DFT-PBEsol gives Cd₄RhCu in I422 an elastic constant C33 of 90.87 GPa, an elastic constant C44 of 36.79 GPa and a Poisson's ratio (Hill average) of 0.312.
MACE-MPA-0+D3(BJ) (machine-learned potential) predicts that C2BiO3 in C2/m (-2.4% biaxial strain in the (100) plane) has an energy relative to the unstrained cell of 7.435 meV/atom and a mean in-plane stress, positive in tension of -3.622 GPa.
PET-OMat-S (machine-learned potential) predicts that AgCuSn in Imm2 has a lowest optical phonon at the zone centre (negative if imaginary) of 74.35 cm⁻¹.
DFT-r2SCAN predicts that InPS₃ in Immm (remark: doubtful) has a mean electron effective mass of 0.77 electron masses.
SevenNet-l3i5 (machine-learned potential) predicts that Zn₂Si₂P₃Sb in C2 has a volume of 21 Å³ per atom.
PET-OMat-S+D3(BJ) (machine-learned potential) gives CaMgBiI in R3̄m a volume of 34 Å³ per atom.
When unstrained W2B (I4/mcm) is measured, the volume is 12.26 Å³/atom (diffraction). DFT-HSE06 predicts that W₂B (ditungsten boride) in I4/mcm (+3% axial strain in the [100] direction) has a volume of 12 Å³ per atom.
DFT-r2SCAN gives KBaAs in F-43m a mean electron effective mass of 0.25 electron masses.
DFT (LDA) predicts that Sc4SnC2Se in P-6m2 has a density of states within about 0.2 eV of the Fermi level of 0.267 states/eV per atom.
DFT-HSE06 gives Hf₄RhZn in P4/mmm ((001)-plane biaxial strain: +2%) a volume of 20 Å³ per atom.
DFT-r2SCAN gives LiTi2IO6 in R3 a lowest optical phonon at the zone centre (negative if imaginary) of 40.06 cm⁻¹.
PET-OMAD-S (machine-learned potential) gives MgAl2HfN4 in P2/m a bulk modulus of 232 GPa.
PET-OMAD-S (machine-learned potential) predicts that RbNa2Sc3S6 in Cm has a shear modulus (Hill average) of 26.25 GPa, a Young's modulus (Hill average) of 67.13 GPa, a Poisson's ratio (Hill average) of 0.279, a longitudinal speed of sound in a polycrystal of 5.384 km/s, a transverse speed of sound in a polycrystal of 2.981 km/s and an elastic Debye temperature of 355.6 K.
DFT-PBEsol predicts that ordered PtSi₀.₇₅Ge₁.₂₅ in P4̄3m has a volume of 17 Å³ per atom.
DFT-r2SCAN gives Ba6ZrS8 in Fm-3m a static dielectric constant of 13.
PET-MAD-S 1.6 (machine-learned potential) gives CdZnS2 in Pmn21 a mean lattice thermal conductivity at 300 K of 8.205 W/(m K) and a mean lattice thermal conductivity at 300 K with a single isotope of each element of 8.576 W/(m K).
DSH+SOC gives MgCdZn₂S₄ in R3m a calculated band gap of 3.5 eV.
DFT-r2SCAN gives Fr₂CdTe₂ in Ibam a volume of 48 Å³ per atom.
DFT-r2SCAN gives Co₆CuRuAl₄ in I4mm (remark: doubtful: it relaxed to a cell whose proportions differ from the given one's by over 8%) an energy of mixing from Co3CuAl2 and Co3RuAl2 in the P4mm structure of 11.75 meV/atom, a Poisson's ratio (Hill average) of 0.300, a longitudinal speed of sound in a polycrystal of 5.924 km/s, a transverse speed of sound in a polycrystal of 3.167 km/s and an elastic Debye temperature of 459.9 K.
DFT-HSE06 gives Ta₂Nb₅ in I4/mmm a density of states within about 0.2 eV of the Fermi level of 1.210 states/eV per atom.
MACE-MPA-0 (machine-learned potential) gives A15 Ta₃Pt a longitudinal speed of sound in a polycrystal of 4.981 km/s, a transverse speed of sound in a polycrystal of 2.421 km/s and an elastic Debye temperature of 314.5 K.
PET-OMat-S (machine-learned potential) predicts that Ba₂Mg₂Al in C2/m has a highest zone-centre vibration of the computed cell of 255.1 cm⁻¹.
TM gives Ti₂MoRu in P4/mmm a formation energy of -0.4 eV per atom.
MACE-MPA-0 (machine-learned potential) predicts that MnFe₂Ga₃ in Cmmm has a formation energy of -0.1 eV per atom.